Calculated properties

When HfCl₄ (space group P2/c, #13) (under +6.75% shear between [010] and [001]) is calculated with PBE+D3(BJ), the energy relative to the unstrained cell is 4.488 meV/atom and the shear stress is 0.807 GPa.
We ran RPBE on a nanosheet of PbCl₂ (-0.5% uniaxial strain along the shortest lattice vector) and found that its electron affinity is 4.2 eV.
We ran PW91 on CoPd₃ (space group Pm-3m, #221) and found that its spin polarisation near the Fermi level is -67.12 % and its largest spin moment on one atom is 2.111 μB. Experimentally, CoPd3 (alloy, Fm-3m) has an ordered moment of 2 μB (for Co, neutron diffuse scattering).
We ran DFT-PBE on NiCu4Al2 (space group R3m) and found that its volume is 13 Å³/atom.
We ran MACE-MPA-0 (machine-learned potential) on MgCd2ZnO4 (space group Pm) and found that its volume is 14 Å³/atom.
We ran MACE-MPA-0 (machine-learned potential) on Fe₂ZrSi₂ (space group I4/mmm, #139) ((001) biaxial strain, ε = -2.4%) and found that its energy relative to the unstrained cell is 5.185 meV/atom and its mean in-plane stress, positive in tension is -2.608 GPa.
When a nanosheet of ZrSSe (+0.8% in-plane biaxial strain) is calculated with GFN1-xTB (tight binding), the calculated band gap is 0.8 eV.
When SrBaTi₂O₆ (space group P4/mmm, #123) ((001) biaxial strain, ε = +1%) is calculated with rev-vdW-DF2, the calculated band gap is 1.7 eV. Measurements on Ba0.5Sr0.5TiO3 (alloy, Pm-3m) find an optical gap of 3.96 eV (film).
We ran DFT-PBEsol on TaNb₃AsP₃ (space group Pmm2, #25) (under uniaxial strain of -0.75% in the [100] direction) and found that its energy relative to the unstrained cell is 0.789 meV/atom and its uniaxial stress, positive in tension is -1.909 GPa.
When a nanosheet of AlBP₂ is calculated with DFT-HSE06, the ionization potential is 5.7 eV.
When Mn2FeCo (space group Immm) (+0.8% biaxial strain in the (001) plane) is calculated with DFT-PBEsol, the lattice constant a is 2.747 Å, the lattice constant b is 3.980 Å, the lattice constant c is 7.932 Å, the density is 8.606 g/cm³, the mean distance to the nearest neighbour is 2.404 Å and the shortest distance from Fe to its first shell of neighbours is 2.400 Å.
We ran PET-OMat-S (machine-learned potential) on Pb₂ZrNbO₆ (space group P4/mmm, #123) (under +1.2% shear between [110] and [001]) (remark: doubtful: the cells may differ in a second way, such as a distortion that only some of them made, so their differences needn't come from the stated change) and found that its energy relative to the unstrained cell is -0.345 meV/atom and its shear stress is 0.790 GPa.
We ran DFT-PBE on KBiTi₂O₆ (space group Amm2, #38) (remark: doubtful: it includes the strain energy of another functional's geometry) and found that its formation energy is -2.4 eV/atom.
We ran DFT-PBE on BaHfO2 (space group R3m) (remark: doubtful: it includes the strain energy of another functional's geometry) and found that its formation energy is -2.3 eV/atom.
When K₄HgP₂ (space group R-3m, #166) is calculated with PET-OMat-S (machine-learned potential), the volume is 37 Å³/atom. As measured, K4HgP2 (R-3m) has a volume of 35.78 Å³/atom (diffraction).
We ran DFT-PBE on a nanosheet of AgInI₂ (+1.6% uniaxial strain along the shortest lattice vector) and found that its electron affinity is 3.5 eV.